* HfTe in P4/nmm: HISS density of states within about 0.2 eV of the Fermi energy 0.539 states/eV per atom, mean carrier speed at the Fermi energy 3.353 10⁵ m/s
* iron hemiboride (Fe₂B) in No. 140, -1.2% (001) biaxial strain: r²SCAN+rVV10 density of states within about 0.2 eV of the Fermi energy 0.451 states/eV per atom, spin polarisation in the vicinity of the Fermi level -44.19 %, max. atomic spin moment ms 2.413 μB; vs lab value: unstrained Fe2B (tetragonal CuAl2-type, I4/mcm): ordered moment = 1.9 μB (for Fe)
* ZnCu₃Ni₄ in No. 139, -0.8% (100) biaxial strain: r2SCAN (remark: doubtful: the average over energy may be far from the value at the Fermi level itself, and can even change the other way) density of states within about 0.2 eV of the Fermi energy 1.144 states/eV per atom
* Cu₃Pt₂ in No. 166, cell parameters taken from Co₂Cu₃: PBEsol density of states within about 0.2 eV of the Fermi energy 0.349 states/eV per atom
* V₂FeS₆ in No. 12, uniaxial strain ε = +2% along [010]: rev-vdW-DF2 density of states within about 0.2 eV of the Fermi energy 0.398 states/eV per atom, strain-induced change in total energy 3.119 meV per atom, longitudinal stress in uniaxial tension (+) or compression (−) 2.749 GPa
* ZnPt₂Sc in No. 225: mBEEF density of states within about 0.2 eV of the Fermi energy 0.499 states/eV per atom, mean carrier speed at the Fermi energy 7.140 10⁵ m/s
* D022 Pd₃Ta, uniaxial strain ε = +2.4% along [100]: PBEsol density of states within about 0.2 eV of the Fermi energy 0.368 states/eV per atom, mean carrier speed at the Fermi energy 5.190 10⁵ m/s, strain-induced change in total energy 4.492 meV per atom, longitudinal stress in uniaxial tension (+) or compression (−) 4.129 GPa
* Zn₂AuPtLa in No. 129: r2SCAN density of states within about 0.2 eV of the Fermi energy 0.574 states/eV per atom